Crystal  Symmetry  System  observed  Theory  Remark  Cell volume per atom [Å^3/atom]
BiSbSTe2  P2/m  -  -  r²SCAN+D3(BJ)  -  31
SiTe₂  Ibam, No. 72  -  -  r²SCAN+D3(BJ)  -  35
Al₂PBi  I-42d, No. 122  +1.5% [001] uniaxial strain  -  PET-OMat-S (machine-learned potential)  -  26
Sn₄InCa  C2/m, No. 12  -  -  LDA  doubtful: it relaxed to a cell whose proportions differ from the given one's by over 8%  26
MnVRb₂F₆  Fm-3m, No. 225  -  -  LAK  -  15
Sc2AlN3  Immm  -0.5% uniaxial strain along [001]  -  HSE06  -  10
ZnSiN₂  R3m, No. 160  at 20 GPa  -  SevenNet-l3i5+D3(BJ) (machine-learned potential)  -  10
Al₂Cu₂SeS₃  Pm, No. 6  -  -  r²SCAN  -  24
Zr₄Hf  Immm, No. 71  biaxially strained by -2% in the (010) plane  -  HSE06  -  22
LaYCu2O2Te2  P4mm  -  -  r²SCAN  -  20
PdPt₂Co  P4/mmm, No. 123  -  -  r²SCAN-L  -  14
Ga₃V₂Ti  Cmmm, No. 65  +2.4% [010] uniaxial strain  -  HSE06  -  14
Cu₅Ge  C2/m, No. 12  -  -  GGA-PBEsol  -  12
Zr₃HfCl₈  R3m, No. 160  -  -  SevenNet-0+D3(BJ) (machine-learned potential)  -  21
Cr₇Mo  I4/mmm, No. 139  biaxially strained by -2% in the (001) plane  -  HSE06  -  11
Al2BP3  Imm2  +2.25% biaxial strain in the (001) plane  -  SOGGA11  -  18
HfSnSSe3  P3m1  -  -  HSE06+D3  -  25
Sn₅Si₂C  P3m1, No. 156  at 4 GPa  -  optB86b-vdW  -  25
Al₂TlIn₂Sb₅  Imm2, No. 44  -  -  SCAN+rVV10  -  32
Sn₄SiS₄Se₆  P3m1, No. 156  -  -  rVV10  -  25
AlNiRuNb  F-43m, No. 216  -  -  r²SCAN+rVV10  -  14
chalcopyrite SnCdP₂  I-42d, No. 122  -  -  PET-OMAD-S (machine-learned potential)  -  25
Al₄PdSi  R-3m, No. 166  -  -  r²SCAN  -  17
RuPt4  R-3m  -  -  HSE06  -  15
InGa2Sb3  I-4m2  -  -  PET-MAD-S 1.6+D3(BJ) (machine-learned potential)  -  30
Sc₂Ge  P-3m1, No. 164  -  -  LDA  -  23
AlInPt₂Zn₄  P-6m2, No. 187  -  -  LDA  -  16
WV₄Ti  F-43m, No. 216  biaxially strained by +1% in the (001) plane  -  TM  -  14
Rb₂SeCl₄I₂  I4/mmm, No. 139  -  -  r²SCAN  -  34
IrSr₂H₅  I4mm, No. 107  +3.6% [001] uniaxial strain  -  GGA-PBEsol  -  14
galena (PbS)  -  -  volume 25.86 Å³/atom (120 K, diffraction)  PET-OMAD-S (machine-learned potential)  -  26
NbPdGe  P63/mmc  -  -  GGA-PBEsol  -  16